| formula | space group | case | functional | remark | result | experiment |
|---|---|---|---|---|---|---|
| trigonal MoW₃S₆Se₂ | No. 156 | - | HSE06@PBE | - | computed largest gap near E_F 1.237 eV; computed E_gap (HOMO-LUMO) 1.237 eV | - |
| trigonal Al₃PAs₂ | No. 156 | (112̄0) surface, 5.9-Å-thick slab | PBE | - | electron affinity 5.22 eV | - |
| tetragonal AlGaP₂ | No. 115 | - | PBEsol | - | a-axis lattice constant 3.859 angstrom; c 5.450 angstrom | - |
| Ga2S3 | Imm2 | - | PET-MAD-S 1.6 (machine-learned potential) | - | formation energy -0.84 eV/atom | Ga2S3 (Cc): formation enthalpy -516 kJ/mol (298 K, thermochemical tables) |
| Ba2PtH6 | Cmce | (110) surface, 10.9 Å film | PBEsol | - | film thickness measured between the outermost atomic centers 10.04 angstrom; minimum interatomic distance 1.657 angstrom | - |
| tetragonal MnTiBa₂O₆ | No. 123 | - | PBE | not the ground state | net magnetic moment μ 0.30 μB per atom | - |
| orthorhombic AuRbO₂ | No. 63 | (100) surface, 11.8-Å-thick slab | PBE | - | ionization energy 3.62 eV | - |
| orthorhombic ReMo₂NbS₈ | No. 25 | - | rev-vdW-DF2 | - | average volume per atom 17.8 Å³ per atom | - |